crystal  space group  system  theory  remark  result  observed
InGaAl4Sb6  P3m1  +1.6% biaxial strain in the (0001) plane, other dimensions held  PBE  -  strain energy per atom 5.400 meV per atom; mean biaxial stress (tension positive) 1.693 GPa  -
Ge3C  P63mc  -  RPBE  -  density of states N(E) averaged over approximately E$_{F}$ ± 0.2 eV 0.170 states/eV per atom  -
Ni1 Pd2 Pt1 Si4  P4mm  -  MACE-MPA-0 (machine-learned potential)  -  bulk modulus K 168 GPa  -
Zn6S3SeTe2  P3m1  -  Stillinger-Weber (force field)  without LO-TO splitting  maximum zone-center phonon frequency (no LO-TO splitting) 442 cm^-1  -
Mg1 O4 Sn2 Zn1  Pmmm  -  r2SCAN+rVV10  -  density of states N(E) averaged over approximately E$_{F}$ ± 0.2 eV 0.265 states/eV per atom  -
tin tetrabromide  P$\bar{4}$3m  -  r2SCAN+D3(BJ)  -  bulk modulus K 6 GPa  -
ZrO2  P42/nmc  +3.6% biaxial strain in the (001) plane  optB88-vdW  -  volume per atom 12.2 Å^3/atom  unstrained ZrO2 (P42/nmc): volume 11.16 Å³/atom (diffraction)
WMoTe4  P-6m2  -  LDA+SOC  -  lowest q = 0 optical phonon frequency ν$_{opt}$ (minus sign if imaginary) 27.13 cm^-1  -
Bi1 Ga2 I1  P3m1  -  rev-vdW-DF2  -  density of states N(E) averaged over approximately E$_{F}$ ± 0.4 eV 0.332 states/eV per atom  -
O8 Si1 Sn1 Zr2  I$\bar{4}$m2  +2% biaxial strain in the (001) plane  MS2  -  calculated E$_{gap}$ 3.54 eV  -
double perovskite cesium silver antimony bromide  -  -  LDA  -  hole effective mass m$_{h}$* harmonically averaged over directions 0.280 m_0  -
Al1 As3 Ga2  Imm2  -1% biaxial strain in the (001) plane  LDA  -  strain energy per atom 1.694 meV per atom; mean biaxial stress (tension positive) -1.237 GPa  -
Cu2 Ga1 Sc1 Se4  I$\bar{4}$  -  PBEsol  -  crystallographic density D$_{x}$ 5.130 g/cc; mean nearest-neighbour distance 2.423 angstrom; lattice constant a 5.605 angstrom; cell length c 11.49 angstrom; average distance from the Sc site to its 4 nearest neighbors 2.568 angstrom  -
Ge3SiO8  C2  +1.6% biaxial strain in the (010) plane  PBE  -  hole effective mass m$_{h}$* harmonically averaged over directions 3.008 m_0; strain energy per atom 0.866 meV per atom; mean biaxial stress (tension positive) 0.732 GPa  -
tetragonal BTO  P4mm  -3% uniaxial strain along [001]  GW (G0W0 from LDA)  -  calculated E$_{gap}$ 3.31 eV  unstrained BaTiO3 (tetragonal, P4mm): band gap 3.2 eV
AuCu2AsS4  P-42m  -  PBEsol+D3  doubtful: it includes the strain energy of another functional's geometry  ΔE$_{f}$ -0.15 eV/atom  -
Co1 Mn1 Te2  Pmma  -  PBEsol  -  magnetic moment 0.61 Bohr magnetons per atom  -
Mo1 Re1 Te4  P$\bar{6}$m2  -  r2SCAN  doubtful: it includes the strain energy of another functional's geometry  ΔE$_{f}$ -0.04 eV/atom  -
vacancy-ordered double perovskite rubidium hexabromoplatinate  -  -  HSE06@PBE  -  calculated E$_{gap}$ 2.29 eV  -
K1 Na2 P1 S4  I$\bar{4}$2m  -  LDA  without LO-TO splitting  maximum zone-center phonon frequency (no LO-TO splitting) 535 cm^-1  -
Pt3Sb2Se2  I213  -  r2SCAN  doubtful: it includes the strain energy of another functional's geometry  ΔE$_{f}$ -0.34 eV/atom  -
Co3 Fe1 Mn1 Ni3  P$\bar{4}$m2  -  MEAM (force field)  -  bulk modulus K 195 GPa  -
ordered GeSe$_{0.5}$Te$_{0.5}$  P2$_{1}$/m  +3.6% shear strain between [010] and [100]  r2SCAN+rVV10  -  calculated smallest valence-to-conduction band gap at the same k-point 0.347 eV  -
BeZnO2  P3m1  +0.75% biaxial strain in the (0001) plane  PBE  -  strain along the (0001) plane normal -0.388 %  -
BaSnZr2O6  Amm2  -  SevenNet-l3i5 (machine-learned potential)  without LO-TO splitting  maximum zone-center phonon frequency (no LO-TO splitting) 668 cm^-1  -
Ge2 Si2 Ta1 Ti1  F222  +0.8% biaxial strain in the (001) plane  LDA  -  volume per atom 14.7 Å^3/atom  -
Ga7P6As  R3m  -  PBEsol  -  crystallographic density D$_{x}$ 4.343 g/cc; mean nearest-neighbour distance 2.359 angstrom; lattice constant a 3.868 angstrom; cell length c 66.31 angstrom; average distance from the Ga site to its 4 nearest neighbors 2.369 angstrom  -
In10GaSn  C2  +1.2% biaxial strain in the (001) plane  PBE  -  volume per atom 27.1 Å^3/atom  -
Bi1 Cs1 Mn1  P4/nmm  -  r2SCAN  -  maximum atom-resolved spin moment 4.308 μB  ordered moment 4.33 μB (for Mn, at 8.5 K, by neutron diffraction, on a powder)
In2 Ni1  I4/mmm  -  PBE  -  ΔE$_{f}$ 0.03 eV/atom  -
Br1 I5 Si1 Tl2  I4mm  -  PBE  -  volume per atom 38.2 Å^3/atom  -
technetium mononitride  P6$_{3}$/mmc  -  LDA  doubtful: it includes the strain energy of another functional's geometry  ΔE$_{f}$ -0.30 eV/atom  -